Zn₃MgO₄, (100)-cut slab, roughly 11 angstroms thick / HSE12 / theoretical energy band gap 3.3 eV
rhombohedral VZr₃S₈ (space group #166) / r2SCAN+D3(BJ) / theoretical energy band gap 0.0 eV
Pt (space group Fm-3m), (001) surface, 9.8 Å film / r²SCAN / theoretical energy band gap 0.0 eV [experiment: bulk Pt (Fm-3m): band gap 0 eV (a metal, no gap)]
Hf5AlPb2, (101) film, about 7 Å thick, with Bi for the outermost Pb / GGA-PBEsol / theoretical energy band gap 0.0 eV
L21 SnPd₂Y (110) surface, thickness t = 4.7 Å / GGA-PBEsol / theoretical energy band gap 0.0 eV [experiment: bulk SnPd2Y (D0_3 (BiF3 type), Fm-3m): band gap 0 eV (a metal, no gap)]
tetragonal Ru₂CaC₂ (100) surface (space group #139), thickness t = 3.8 Å / GGA-PBEsol / theoretical energy band gap 0.0 eV
monoclinic Ga₂In₂SSe₃ (space group #6) / DD-r2SCANH / theoretical energy band gap 1.8 eV
monoclinic NiPtFe (100) surface (space group #5), thickness t = 8.5 Å / GGA-PBEsol / theoretical energy band gap 0.0 eV